Crystal & Symmetry & Theory & Volume [Å³/atom] & experiment \\
\hline
beta-SnS & - & DFT-HSE06 & 24.6 & SnS (Pnma): volume 24.31 Å³/atom (diffraction) \\
La2C3 & C2/m & r2SCAN+rVV10 & 19.1 & La2C3 (I-43d): volume 17.14 Å³/atom (diffraction) \\
Ti$_2$In$_5$ & #65 & DFT-r2SCAN & 22.1 & - \\
TiNF & #14 & optB86b-vdW & 10.3 & - \\
BaCaCd & #107 & DFT-PBEsol & 36.9 & - \\
CsAsS$_2$O$_8$ & #1 & r2SCAN+rVV10 & 16.5 & - \\
BiSeBr & #31 & r2SCAN+rVV10 & 30.7 & - \\
W$_2$Os$_5$BeB$_2$ & #127 & DFT-r2SCAN & 12.1 & - \\
LiAgHgI$_4$ & #16 & DFT-r2SCAN & 37.8 & - \\
LaRh$_6$Be$_4$ & #187 & DFT-r2SCAN & 13.3 & - \\
CsRbPdC$_2$ & #31 & r2SCAN+rVV10 & 27.3 & - \\
NH$_4$OF$_5$ & #5 & optB86b-vdW & 11.3 & - \\
Rb$_2$PbSnH$_2$ & #160 & DFT-r2SCAN & 30.9 & - \\
Ca3Y5P4 & R3m & DFT-r2SCAN & 29.6 & - \\
CsZn₃PI₄ & No. 156 & r2SCAN+rVV10 & 34.1 & - \\
AlI3 & R-3 & HSE06+D3 & 33.1 & AlI3 (P21/c): volume 41.17 Å³/atom (diffraction) \\
Fe$_3$Pd$_2$Zn & #164 & DFT-PBE & 13.5 & - \\
MgZn2-type YRe$_2$ & - & DFT-r2SCAN & 18.6 & - \\
MoO$_3$·2H$_2$O & #4 & r2SCAN+rVV10 & 10.7 & - \\
LiPt$_3$Cd$_2$H & #123 & DFT-r2SCAN & 14.0 & - \\
GeAsTe & #156 & DFT-r2SCAN & 23.2 & - \\
Li$_3$SbS$_4$ & #31 & rev-vdW-DF2 & 21.8 & - \\
CaZnF$_4$ & #88 & r2SCAN+rVV10 & 12.4 & volume 13.00 Å³/atom (diffraction) \\
YbBC & #187 & r2SCAN+rVV10 & 10.0 & - \\